OFR2 predicts that tetragonal Cu₂HgSiS₄ (I4̄2m, #121) (under an applied pressure of 4 GPa) has an atomic volume of 18.2 Å³ per atom.
BEEF-vdW gives HP1-silicon(IV) sulfide (-1.2% axial strain in the [001] direction) an atomic volume of 25.1 Å³ per atom. As measured, unstrained SiS2 (I-42d) has a volume of 21.34 Å³/atom (diffraction).
optPBE-vdW predicts that tetragonal Ba₂CuCd₄Al₃ (P4̄m2, #115) has an atomic volume of 26.1 Å³ per atom.
PBEsol predicts that orthorhombic Ti₅C₂N₃ (Immm, #71) (+3% (001) biaxial strain) has an atomic volume of 10.0 Å³ per atom.
PBEsol gives orthorhombic K₂AgAuS₂ (Ama2, #40) an atomic volume of 24.3 Å³ per atom.
r2SCAN predicts that SrMgO4 (C2) (+1.5% biaxial strain in the (100) plane) has an atomic volume of 12.5 Å³ per atom.
r2SCAN gives monoclinic BaSr₂S₃ (C2/m, #12) an atomic volume of 29.4 Å³ per atom.
r²SCAN+SOC predicts that tetragonal Ba₂RuHgN (P4/mmm, #123) has an atomic volume of 25.8 Å³ per atom.